Simulation summary

Calculations on neutral interstitial N in Ba4In2O (barium indium oxide) (P21/m) (28-atom cell) with vdW-DF2 yield a density of states within about 0.4 eV of the Fermi level of 0.751 states/eV per atom.
With BLYP, we obtain for the (101) surface of Co8Al intermetallic (I4/mmm) (9.4 Å film) (remark: doubtful: it includes the strain energy of another functional's geometry) a surface energy of 2.15 J/m².
Calculations on B1 chromium nitride with DFT (LDA) (remark: not the ground state) yield a density of states within about 0.4 eV of the Fermi level of 1.044 states/eV per atom, a spin polarisation near the Fermi level of 30.52 % and a largest spin moment on one atom of 1.215 μB. In experiments on it, the ordered moment is 2.4 μB (for Cr, in the orthorhombic phase below the Néel point, by neutron diffraction).
With HSE12s, we obtain for the (110) surface of MgYAu2 intermetallic (P4/mmm) (9.6 Å film) (remark: doubtful: it includes the strain energy of another functional's geometry) a surface energy of 0.87 J/m².